DFT results

compound, symmetry, system, method, volume [Å³/atom], experimental value
NbPt2, Immm, -, HSE, 15.6, volume = 15.60 Å³/atom (diffraction)
MgLiP, "R-3m, rhombohedral", -, GGA-PBEsol, 17.9, -
WVZrSi6, "Fmm2, orthorhombic", -, GGA-PBEsol, 14.0, -
GaCa2SbO6, "C2/m, monoclinic", -, Hartree-Fock+SOC, 11.4, -
AuRb2Cl, "R3m, rhombohedral", -, HSE, 40.7, -
Mo2W2Ta, "I4/mmm, tetragonal", -, BEEF-vdW, 16.5, -
SnGe5Pb2, "R3m, rhombohedral", -, r²SCAN, 29.1, -
SrS2, I4/mcm, at 3 GPa, HSE12, 22.7, -
BeNaSb, "P6_3/mmc, hexagonal", -, r²SCAN, 23.2, volume = 23.10 Å³/atom (diffraction)
MgCa2S3, "Cc, monoclinic", -, GGA-PBEsol, 27.4, -
Bi3Hf2Cu, "P-4m2, tetragonal", -, GGA-PBEsol, 22.9, -
α-quartz GeO2, P3221, -, LDA, 12.9, "volume = 13.54 Å³/atom (298 K, diffraction)"